DFT results

## Ta3As5 (Pmmm)
SCAN results
density of states within about 0.2 eV of the Fermi level: 0.531 states/eV per atom

## Lu3Ru2 (P63/m)
r²SCAN results
lattice constant a: 7.423 Å
lattice constant c: 4.607 Å
density: 10.98 g/cm³
mean distance to the nearest neighbour: 2.758 Å

## Al
LDA results
bulk modulus: 84 GPa
experiment: bulk modulus = 76.9 GPa (face-centred cubic, literature experiment)

## Mo₂ZrO₈, nanosheet, in-plane uniaxial ε = +1.6%, ⊥ shortest lattice translation
PBE+U results
ionization energy: 8.77 eV